At the r²SCAN+D4 level, Lu2S2BrI (space group Pmm2) shows a volume of 30.6 Å³ per atom.
Experiment gives CdO (Fm-3m) a volume of 12.95 Å³/atom (diffraction). At the DFT (LDA) level, wurtzite CdO shows a volume of 15.6 Å³ per atom.
Measurements on InPt3 (Pm-3m) find a volume of 15.86 Å³/atom (diffraction). According to PET-OMat-S (machine-learned potential), InPt3 (space group #65) has a volume of 16.7 Å³ per atom.
Experimentally, unstrained PbSe (Fm-3m) has a volume of 28.67 Å³/atom (298 K, diffraction). At the DFT (PBEsol) level, rock-salt PbSe (space group Fm-3m) (-2.4% uniaxial strain along [111]) shows a volume of 28.2 Å³ per atom.
According to hybrid DFT (HSE06), PdSi2Ta2 (space group #71) has a volume of 15.0 Å³ per atom.
According to r²SCAN+rVV10, WMoS3Se (space group P3m1) (at 2 GPa) has a volume of 18.0 Å³ per atom.
At the PET-MAD-S 1.6+D3(BJ) (machine-learned potential) level, ordered CaI1.25Cl0.75 (space group #8) shows a volume of 35.9 Å³ per atom.
According to MACE-MPA-0+D3(BJ) (machine-learned potential), YBiO2I2 (space group P4mm) (+2% biaxial strain in the (001) plane) has a volume of 24.5 Å³ per atom.
According to hybrid DFT (HSE06), LaCuTe2 (space group Pmma) has a volume of 33.1 Å³ per atom.
At the HISS level, AgMgZn2 (space group #123) shows a volume of 16.7 Å³ per atom.
At the DFT (PBEsol) level, Al5Bi3GaP3 (space group #25) shows a volume of 25.4 Å³ per atom.
According to CHGNet 0.3.0 (machine-learned potential), half-Heusler BiErPt (-1% (001) biaxial strain) has a volume of 25.1 Å³ per atom.